Computed values

formula & symmetry & system & experimental value & functional & remark & result \\
\hline
zinc blende boron phosphide & F-43m, #216 & - & a = 4.538 Å (zinc blende, single crystal, 100 K, single-crystal XRD), density = 2.89 g/cm³ (sphalerite, 300 K, pycnometry) & GGA-PBEsol & - & a 4.521 Å; crystallographic density Dx 3.004 g/cc; mean NN distance 1.957 Å; separation of the closest pair of atoms 1.957 Å \\
PtNiSi₂ & Pmc2₁, #26 & neutral interstitial Pt, 32 atoms/cell & - & GGA-PBEsol & - & density of states N(E) averaged over approximately EF ± 0.4 eV 0.262 states/eV per atom \\
NiCuAl₂ & Cm, #8 & - & - & optB86b-vdW & doubtful: it includes the strain energy of another functional's geometry & heat of formation -0.4 eV/atom \\
B1 indium arsenide(001) slab & - & film thickness 14.1 Å & InAs (F-43m): surface energy = 0.43 J/m² (single crystal, (110) face, indentation) & PBE+D3(BJ) & doubtful: it includes the strain energy of another functional's geometry & γ_surf 0.6 J/m^2 \\